{"compound": "PbH2S2", "space_group": "P-3m1", "method": "AFQMC", "cohesive energy [eV atom⁻¹]": 3.079}
{"compound": "NaCl-type cerium nitride", "system": "under biaxial strain of -1% in the (111) plane", "method": "MACE-MPA-0 (machine-learned potential)", "volume per atom [Å³/atom]": 15.9, "experiment": "unstrained CeN (Fm-3m): volume 15.73 Å³/atom (diffraction)"}